formula & symmetry & method & atomic volume [Å³ per atom] & experimental value \\
\hline
gamma-germanium nitride & Fd$\bar{3}$m, cubic & MS2 & 9.8 & - \\
cesium iodate & R3m, rhombohedral & BEEF-vdW & 23.3 & volume 20.37 Å³/atom (296 K, diffraction) \\